First-principles data

In the lab, PtHg2 (P4/mmm) shows a formation enthalpy of -44.4 kJ/mol (quoted). We ran DFT (PBE) on tetragonal PtHg2 [#123] and found that its formation energy is -0.1 eV/atom.
We ran DFT (r2SCAN) on Mg2Ir2Al [I4/mmm] and found that its formation energy is -0.7 eV/atom.
We ran DFT (r2SCAN) on trigonal Ba6Sb4O9 [#156] and found that its formation energy is -2.2 eV/atom.
We ran r2SCAN+rVV10 on monoclinic CuP4Se3Cl [#14] and found that its formation energy is -0.2 eV/atom.